Computed values

| Formula | Symmetry | System | Functional | Remark | Result | expt. |
|---|---|---|---|---|---|---|
| Pt2Cs4S2TeSe | Cm | - | HSE06 | - | theoretical E_g^dir 2.335 eV | - |
| Sn2Ge2Te7Se | P1 | - | PET-MAD-S 1.6 (machine-learned potential) | - | volume per atom 36 Å3/atom | - |
| Y2LuN3 | Imm2 | - | PBEsol | - | average electron effective mass 0.32 m_0 | - |
| Ta2ScLuO8 | C2 | lattice fixed to that of YLuTa2O8 | HSEsol | - | theoretical E_g^dir 5.485 eV | - |
| RuTaN2 | P321 | - | SG4 | - | volume per atom 11 Å3/atom | - |
| CdO | Fm-3m | -1.5% biaxial strain in the (110) plane | MS2 | - | volume per atom 13 Å3/atom | unstrained CdO (Fm-3m): volume = 12.94 Å³/atom (diffraction) |
| Ru2Si | Fm-3m | - | MS-B86bl | - | volume per atom 15 Å3/atom | - |
| SnCuNi2 | I4/mmm | (001) biaxial strain, ε = +2% | r2SCAN | - | density of states N(E) averaged over approximately E_F ± 0.2 eV 0.587 states/eV per atom; average Fermi velocity 5.261 10⁵ m/s; E_strain 1.143 meV per atom; average in-plane stress (σ_xx + σ_yy)/2 (tensile > 0) 0.567 GPa | - |
| Mg4CsAs3 | P4/mmm | - | SCAN+rVV10 | - | ΔH_f -0.8 eV atom⁻¹ | - |
| Sn4Cd2Se5Te | P3m1 | - | r2SCAN | - | ΔH_f -0.4 eV atom⁻¹ | - |
| KLiBe2As2 | P-3m1 | - | r2SCAN+D3(BJ) | doubtful: it includes the strain energy of another functional's geometry | ΔH_f -0.5 eV atom⁻¹ | - |
| HgCu3Ti4 | I4/mmm | - | r2SCAN | - | highest phonon frequency at q = 0 for the cell used in the calculation 305.6 cm-1 | - |